First-principles data

AM05 gives a neutral potassium interstitial in monoclinic KAuCl4 (space group P21/c, no. 14) (pure-element reservoirs, 24-atom supercell) (remark: doubtful: it includes the strain energy of another functional's geometry) an E_form of -2.25 eV.
Experimentally, VO (cubic, defect NaCl type, Fm-3m) has a density of 5.76 g/cm³. r2SCAN predicts that rhombohedral VO (space group R-3m, no. 166) has a lattice parameter a of 2.645 Å, a lattice constant c of 8.624 Å, a theoretical density of 6.383 g/cm^3, an avg. NN distance rNN of 2.097 Å and a shortest interatomic distance of 2.097 Å.
PET-OMat-S (machine-learned potential) predicts that bismuth on the selenium site (next to 1 Ca, 4 Mg and 1 Mn) in orthorhombic CaMg2MnSe4 (space group Fmmm, no. 69) (sublattice concentration 1/16) has a substitutional energy of 2.85 eV.
r2SCAN predicts that a (001)-cut slab of RuIr3Co (~10 Å thick, indexed on the ordered crystal's axes, outermost Ir replaced by Cu) has a DOS near EF (about ±0.2 eV) of 1.103 states/eV per atom, a spin polarization near EF of -11.56 % and a maximum local spin moment of 1.952 Bohr magnetons.
HSE06 predicts that zinc on the gallium site (site 3 of 4) in rhombohedral Ga4AlPSb4 (space group R3m, no. 160) (sublattice concentration 1/12) has a DOS near EF (about ±0.4 eV) of 0.117 states/eV per atom.
LDA gives cubic TiNiCuAl(110) surface (space group F-43m, no. 216) (8.3 Å thick layer) a DOS near EF (about ±0.2 eV) of 0.735 states/eV per atom.
AM05 predicts that cubic Li8SO3 (space group Pm-3m, no. 221) (remark: doubtful: the cell and its end members may not have kept one structure) has an excess enthalpy over a mechanical mixture of Fm-3m Li2S and Fm-3m Li2O of 108.9 meV per atom.
PET-OMat-S (machine-learned potential) predicts that monoclinic Ag2Te2Se (space group C2/m, no. 12) has a volume of 27.0 Å³ per atom.
PBEsol predicts that tetragonal ordered Ta0.5Nb0.5C(101) surface (space group I41/amd, no. 141) (8.0 Å thick layer) has a surface energy per unit area of 2.64 J/m^2.
HSE06 gives orthorhombic Nb8Fe (space group Fmmm, no. 69) a DOS near EF (about ±0.2 eV) of 0.818 states/eV per atom.
MACE-MPA-0 (machine-learned potential) gives the neutral manganese vacancy in tetragonal MoMnCo2 (space group P4/mmm, no. 123) (pure-element reservoirs, 32-atom supercell) an E_form of 2.17 eV.
PET-OMAD-S (machine-learned potential) gives tetragonal MgGeN2 (space group I-42d, no. 122) a lowest zone-center optical phonon frequency (negative if imaginary) of 244.7 cm-1.
HSE06 gives Be substituting for Ni in Ni3Si (space group Pm-3m) (1 in 24) a substitutional energy of -0.66 eV.
When UBi2 (P4/nmm) is measured, the ordered moment is 2.1 μB (for U). PBEsol+SOC gives tetragonal UBi2 (space group P4/nmm, no. 129) (remark: not the ground state) a DOS near EF (about ±0.2 eV) of 1.956 states/eV per atom, a maximum local spin moment of 1.532 Bohr magnetons and a largest orbital moment magnitude on any atom of 2.546 Bohr magnetons.
r2SCAN gives lead on the bismuth site in hexagonal LaNiBi (space group P63/mmc, no. 194) (sublattice concentration 1/12) a lattice parameter a of 4.518 Å, a lattice constant c of 17.02 Å, a doped-site bond distance d_avg, averaged over the 3 nearest neighbours of 2.611 Å and a per-atom volume change ΔV/V0 of 0.004 %.
optPBE-vdW predicts that the neutral gallium vacancy (11-fold site) in rhombohedral Mn3Ga4 (space group R-3m, no. 166) (in the gallium-rich limit, using a cell of 28 atoms) (remark: doubtful: it includes the strain energy of another functional's geometry) has an E_form of 1.52 eV.